crystal & symmetry & functional & result & measured \\
\hline
FeSrP & #194 & r2SCAN meta-GGA & maximum local magnetic moment 2.69 μ_B; spontaneous magnetization 0.00 T; magnitude of the spin polarization at the Fermi level 0.0 %; ferromagnetic stabilization energy relative to the lowest competing magnetic order -80 meV per magnetic atom & - \\
Cd$_2$CN$_2$F$_2$ & #10 & DFT (PBEsol) & average volume per atom 14 Å^3/atom & - \\
CoThC$_2$ & #38 & r2SCAN meta-GGA & shear elastic modulus 98 GPa; Young's modulus E 252 GPa & - \\
KSb & #14 & r2SCAN+D3 & average volume per atom 37 Å^3/atom & volume 37.39 Å³/atom (diffraction) \\
KRuC$_2$O$_6$ & #148 & r2SCAN meta-GGA & average volume per atom 12 Å^3/atom & - \\
Ni3PdO4 & R-3m & r2SCAN+U & maximum local magnetic moment 1.66 μ_B; spontaneous magnetization 0.00 T & - \\
yttrium borate (YBO$_3$) & #20 & r2SCAN meta-GGA & average volume per atom 10 Å^3/atom & YBO3 (Cmcm): volume 10.89 Å³/atom (diffraction) \\
Mg7Zn6 & P6/mmm & r2SCAN meta-GGA & density ρ 3.95 g/cm^3; signed distance to the hull of all other phases (positive above) 59 meV/atom; atomization energy per atom 1.66 eV/atom; total density of states (TDOS) at E$_F$ 0.27 per eV per atom & - \\
phosphorus pentachloride (PCl$_5$) & #160 & r2SCAN+D4 & density ρ 1.97 g/cm^3; signed distance to the hull of all other phases (positive above) 24 meV/atom & PCl5 (tetragonal, P4/n): density 2.12 g/cm³ (X-ray density, X-ray diffraction) \\
2Ha-tantalum diselenide & - & optB86b-vdW & net magnetic moment μ 0.0 μ_B/atom & - \\
NiCsO$_2$ & #12 & r2SCAN meta-GGA & density ρ 4.25 g/cm^3; signed distance to the hull of all other phases (positive above) -3 meV/atom; atomization energy per atom 4.08 eV/atom & - \\
Na2SrSe2 & P-3m1 & r2SCAN+rVV10 & average volume per atom 27 Å^3/atom & - \\
Cs3SrCa2Bi3 & Pmmn & DFT (PBE) & calculated band gap E$_g$ 0.9 eV & - \\
cesium chromium tribromide (CsCrBr$_3$) & #15 & r2SCAN+rVV10 & calculated band gap E$_g$ 0.8 eV & - \\
Gd$_2$GeCl$_2$ & #164 & r2SCAN+rVV10 & net magnetic moment μ 0.0 μ_B/atom & - \\
InAg$_4$Sm & #160 & r2SCAN meta-GGA & formation enthalpy -0.2 eV/atom & - \\
CrAs$_2$O$_7$ & #4 & r2SCAN+U & maximum local magnetic moment 1.71 μ_B; spontaneous magnetization 0.17 T; ferromagnetic stabilization energy relative to the lowest competing magnetic order 2 meV per magnetic atom & - \\
MnCuLa$_2$O$_6$ & #2 & r2SCAN+rVV10 & density ρ 7.06 g/cm^3; atomization energy per atom 6.09 eV/atom & - \\
hexagonal CrAgCs$_2$Cl$_6$ & - & DFT (PBE) & density ρ 3.63 g/cm^3; signed distance to the hull of all other phases (positive above) 7 meV/atom; atomization energy per atom 3.09 eV/atom & - \\
AlZr$_2$N & #194 & r2SCAN+rVV10 & density ρ 5.69 g/cm^3; signed distance to the hull of all other phases (positive above) 55 meV/atom; atomization energy per atom 6.36 eV/atom; total density of states (TDOS) at E$_F$ 0.37 per eV per atom & - \\
HoScO2Cl2 & P21/m & r2SCAN+rVV10 & average volume per atom 19 Å^3/atom & - \\
zirconium titanate (ZrTiO$_4$) & #12 & HSE06 hybrid DFT & formation enthalpy -3.4 eV/atom & ZrTiO4 (Pbcn): formation enthalpy -2024.1 kJ/mol (298 K) \\
Hf$_2$SrBaTe$_6$ & #26 & r2SCAN+rVV10 & average volume per atom 32 Å^3/atom & - \\
AlZr$_2$ & #70 & r2SCAN meta-GGA & average volume per atom 21 Å^3/atom & - \\